Simulation summary

formula	space group	case	functional	remark	result	lab value
AuCuAl2	P21/m	-	DFT (LDA)	doubtful: it includes the strain energy of another functional's geometry	ΔHf -0.26 eV atom⁻¹	-
SnSi5	I-4m2	-	HSE06@PBE	-	computed energy band gap 0.82 eV	-
Pb2GeSi3N8	Pm	-	PET-OMat-S (machine-learned potential)	-	largest normal-mode wavenumber at the simulation cell's Brillouin-zone center 941.5 cm^-1	-
hcp rhenium(11-20) slab	-	8.3 Å thick	DFT-PBEsol	-	density of states within about 0.2 eV of the Fermi energy 0.775 states/eV per atom	-
TiNb2CN2	I4mm	-	DFT-PBE	-	ΔHf -1.11 eV atom⁻¹	-
CoNiSi2	Pmc21	(010) surface, 23.0 Å film	DFT (r2SCAN)	-	surface energy 3.26 J/m2	-
ordered Ta0.5Nb0.5MoAl6	Pmmm	-	DFT (r2SCAN)	-	a-axis length 3.791 Å; unit cell dimension b 7.664 Å; c-axis length 8.410 Å	-
CoAl (cobalt monoaluminide)	R-3m	(10-11) surface, 7.0 Å thick	DFT-PBE	-	surface energy 1.25 J/m2	-
zinc blende gallium(III) phosphide(110) slab	F-43m	15.6 Å thick	r2SCAN+rVV10	-	ionization energy 5.55 eV	ionisation energy = 6.01 eV ((110) face)
LaRu3Si2	P6/mmm	gallium on the silicon site, doped with 8.33% gallium	DFT-PBE	-	a-axis length 5.715 Å; c-axis length 3.586 Å; average nearest-neighbor distance at the 6-coordinate dopant site 2.563 Å; change in average atomic volume 0.299 %	-
bcc elemental iron(110) slab	Im-3m	13.8 Å thick	DFT-PBEsol	-	WF 4.96 eV	work function = 5.12 eV ((110) face)
Co3Ir	Pm-3m	-	DFT-PBEsol	-	net magnetization 0.85 μB/atom	-
ordered PbS0.5Te0.5(11-20) slab	R-3m	6.7 Å thick	HSEsol	-	ionization energy 4.67 eV	-
InGaSe2	-	neutral Ga vacancy in a sheet, 32-atom cell	DFT-PBE	-	WF 5.67 eV	-
Al2NP	R-3m	-	PET-OMAD-S (machine-learned potential)	-	isotropic shear modulus μ (Hill approximation) 54.34 GPa; E_VRH 146.2 GPa; stiffness matrix element C11 206.4 GPa; stiffness matrix element C12 159.1 GPa; stiffness matrix element C13 89.33 GPa; stiffness matrix element C33 336.1 GPa	-
Ca2SnO4 (dicalcium stannate)	Pbam	-	PBE+D3	-	volume 13.4 Å³/atom	volume = 13.02 Å³/atom (diffraction)